r2SCAN gives AgAlO3Zn (P3, #143) a volume per atom of 11.2 Å3/atom.

r²SCAN+rVV10 predicts that RhSb (Pnma) (no spin) has a volume per atom of 18.4 Å3/atom. Experiment gives RhSb (Pnma) a volume of 18.23 Å³/atom (diffraction).

r2SCAN predicts that N5SrVZr2 (I4/mcm, #140) has a volume per atom of 12.2 Å3/atom.

r²SCAN+rVV10 gives IrTeF7 (P21/m) a volume per atom of 16.0 Å3/atom.

r²SCAN+U gives AgF6NiRb (F-43m, #216) a volume per atom of 14.9 Å3/atom.

r²SCAN+rVV10 predicts that MgAlSb (Cm) has a volume per atom of 25.3 Å3/atom.

r²SCAN+U gives Zn6FeGaO9 (P63/mmc) a volume per atom of 11.4 Å3/atom.

r²SCAN+U+rVV10 predicts that N2O9Ti2 (P-1, #2) has a volume per atom of 12.9 Å3/atom.

r²SCAN+rVV10 gives Mo2Se5 (P1, #1) a volume per atom of 21.9 Å3/atom.

r2SCAN gives Ra2Sn (Pnma, #62) a volume per atom of 48.7 Å3/atom.

r²SCAN+rVV10 predicts that In2VAsSe6 (Imma) has a volume per atom of 25.3 Å3/atom.

HSE06 predicts that MnGa(AsO4)2 (C2/c) has a volume per atom of 15.8 Å3/atom.

r2SCAN gives Cu6WO6F6 (R-3) a volume per atom of 11.1 Å3/atom.

r2SCAN predicts that NaSn (R-3m, #166) has a volume per atom of 29.9 Å3/atom. In the lab, NaSn (I41/acd) shows a volume of 29.85 Å³/atom (295 K, diffraction).

r²SCAN+rVV10 predicts that MnPo2 (R-3m, #166) has a volume per atom of 29.4 Å3/atom.

r²SCAN+rVV10 gives Sc2S5 (Imm2) a volume per atom of 19.8 Å3/atom.